{"formula": "SiO2", "sg": "Cc", "xc": "evGW0@r2SCAN", "calculated energy band gap [eV]": 9.1, "experiment": "SiO2 (amorphous, fused silica): band gap 9.0 eV (298 K)"}
{"formula": "Ba6SSe3Te2", "sg": "C2/m", "case": "-2.4% (100) biaxial strain", "xc": "HSE06", "calculated energy band gap [eV]": 2.4}
{"formula": "Si3C2Sn", "sg": "P3m1", "case": "+1.5% (0001) biaxial strain", "xc": "r2SCAN+D3(BJ)-ATM+SOC", "calculated energy band gap [eV]": 0.0}
{"formula": "Ti2Sc2O7", "sg": "Fd-3m", "xc": "HSE06", "calculated energy band gap [eV]": 4.0}
{"formula": "BaInAlF6", "sg": "P312", "xc": "DD-r2SCANH", "calculated energy band gap [eV]": 6.8}
{"formula": "Sc6Sn3Te11Se", "sg": "Cm", "xc": "HSE06", "calculated energy band gap [eV]": 0.8}
{"formula": "ZnAgCuBr4", "sg": "P1", "xc": "LDA", "calculated energy band gap [eV]": 1.3}
{"formula": "V3Ta5", "sg": "P4/mmm", "xc": "r2SCAN-L", "calculated energy band gap [eV]": 0.0}
{"formula": "HfLa2SrO6", "sg": "R-3", "xc": "evGW0@PBEsol", "calculated energy band gap [eV]": 5.9}
{"formula": "TaCr5", "sg": "Cmmm", "xc": "revTPSS", "calculated energy band gap [eV]": 0.0}
{"formula": "RhFeBaO6", "sg": "P312", "case": "under 1.5 GPa", "xc": "HSE06", "remark": "doubtful", "calculated energy band gap [eV]": 1.6}
{"formula": "Ga4In3P3Sb4", "sg": "R3m", "case": "under uniaxial strain of +2.25% in the [0001] direction, other dimensions fixed", "xc": "r²SCAN", "calculated energy band gap [eV]": 0.0}
{"formula": "MoPt3Cu2", "sg": "P4/mmm", "xc": "HSE06", "calculated energy band gap [eV]": 0.0}
{"formula": "C4H6N6O3", "sg": "C2/c", "case": "+2.4% (001) biaxial strain", "xc": "HISS", "calculated energy band gap [eV]": 4.1}
{"formula": "Au5Mo", "sg": "P2/m", "case": "-0.8% (001) biaxial strain", "xc": "HSE06", "calculated energy band gap [eV]": 0.0}
{"formula": "LiGeBiSe3", "sg": "P3m1", "case": "P3m1-type order, 33% pairs of dissimilar atoms", "xc": "HSE06", "calculated energy band gap [eV]": 1.4}
{"formula": "CuPt3Ge6", "sg": "R-3m", "case": "ε_[0001] = +1%, uniaxial", "xc": "r²SCAN", "calculated energy band gap [eV]": 0.0}
{"formula": "Cd7Se3Te4", "sg": "R3m", "case": "+3.6% shear, axes [1-100] and [0001]", "xc": "HSE06", "calculated energy band gap [eV]": 1.0}
{"formula": "Pb5S2SeTe2", "sg": "I4mm", "xc": "HSE06", "calculated energy band gap [eV]": 1.0}
{"formula": "AlY3Te6", "sg": "R-3", "case": "under 2 GPa", "xc": "HSE06", "calculated energy band gap [eV]": 0.8}
{"formula": "SrNiTeO6", "sg": "P312", "xc": "GW (G0W0 from PBE)", "calculated energy band gap [eV]": 2.6}
{"formula": "Sr2Cs2STe2", "sg": "C2/m", "xc": "CAM-B3LYP", "calculated energy band gap [eV]": 5.8}
{"formula": "Cd2BaP2", "sg": "P-3m1", "case": "+3% biaxial strain parallel to (11-20), zero out-of-plane strain", "xc": "WC", "calculated energy band gap [eV]": 0.3, "experiment": "unstrained Cd2BaP2 (P-3m1): band gap 1.46 eV (powder, photoluminescence)"}
{"formula": "Al4Ir3Co2", "sg": "Pmmm", "case": "parallel spin configuration", "xc": "v2-sregTM", "calculated energy band gap [eV]": 0.0}